AgCoS2 in C2/m; SCAN (remark: doubtful: it includes the strain energy of another functional's geometry); E_f: -0.47 eV atom⁻¹
ordered In0.25Al0.75As0.25Sb0.75 in No. 38; PBEsol+SOC; E_f: -0.15 eV atom⁻¹
MgPt2In in No. 139, +3% (001) biaxial strain; r²SCAN; a-axis lattice constant: 4.308 Å; unit-cell parameter c: 7.222 Å; volumetric mass density: 13.11 g/cm^3; average nearest-neighbor distance ⟨dNN⟩: 2.811 Å; distance from magnesium to the closest atom in its first coordination shell: 2.811 Å; distance from magnesium to the furthest atom in its first coordination sphere: 3.046 Å
HfTaNb2Ge2 in No. 107; PBEsol; bulk modulus K: 177 GPa
Ba3Sc4O9 in No. 148, +4.5% (11-20) biaxial strain; PET-MAD-S 1.6 (machine-learned potential); ΔE vs. the undeformed cell: 43.49 meV atom⁻¹; half-trace of the in-plane stress tensor (compression negative): 9.994 GPa
AgCuSc2S4 in No. 121; PBEsol; harmonic mean of the directional hole effective masses: 1.162 m_0; G_VRH: 10.04 GPa; VRH-averaged elastic modulus E: 28.79 GPa; C11: 87.97 GPa; C12: 77.02 GPa; C13: 64.40 GPa
zinc-blende AlP in F-43m, +3.6% uniaxial strain along [111]; PBEsol; lowest ω_opt(Γ) (< 0 if imaginary): 413.9 cm-1; average high-frequency dielectric constant: 8.404; zero-frequency electronic refractive index (directional average): 2.899; birefringence (ne − no): 0.054 [observed: unstrained AlP (F-43m): electronic permittivity = 7.5 (300 K), refractive index = 3.027]
HfPdGe in No. 216; PET-OMat-S (machine-learned potential); E_f: -0.72 eV atom⁻¹
shcherbinaite (V2O5), (100)-plane biaxial strain: +3%, cell clamped out of plane; HSE06; calculated minimum direct band gap: 3.787 eV [observed: unstrained V2O5 (Pmmn): smallest direct gap = 2.3 eV (powder, diffuse reflectance)]
Ti3C2N in P-3m1; MACE-MPA-0 (machine-learned potential); bulk modulus K: 281 GPa
Ca4BiTe2Br in No. 139, pressure: 0.5 GPa; HSE06; calculated energy gap: 1.77 eV
NaTlTeSe4 in No. 8; LDA; volume: 26.3 A^3/atom
BiTaO4 in No. 141; HSE06; volumetric mass density: 7.990 g/cm^3; average nearest-neighbor distance ⟨dNN⟩: 1.934 Å; a-axis lattice constant: 7.451 Å; unit-cell parameter c: 6.796 Å; mean distance d_avg of the 4 nearest atoms from the Ta site: 1.847 Å [observed: BiTaO4 (phase not stated): density = 9.149 g/cm³ (from XRD lattice parameters)]
CrAlF6 in No. 148; PBEsol (remark: without LO-TO splitting); maximum zone-center phonon frequency (no LO-TO splitting): 663 cm-1
Ba3La in Pmm2; PBEsol; volumetric mass density: 4.687 g/cm^3; average nearest-neighbor distance ⟨dNN⟩: 4.005 Å; a-axis lattice constant: 4.033 Å; lattice constant b: 6.623 Å; unit-cell parameter c: 7.306 Å; mean distance d_avg of the 12 nearest atoms from the La site: 4.090 Å
LaPdPb2Si in No. 107; r²SCAN; lowest ω_opt(Γ) (< 0 if imaginary): 56.09 cm-1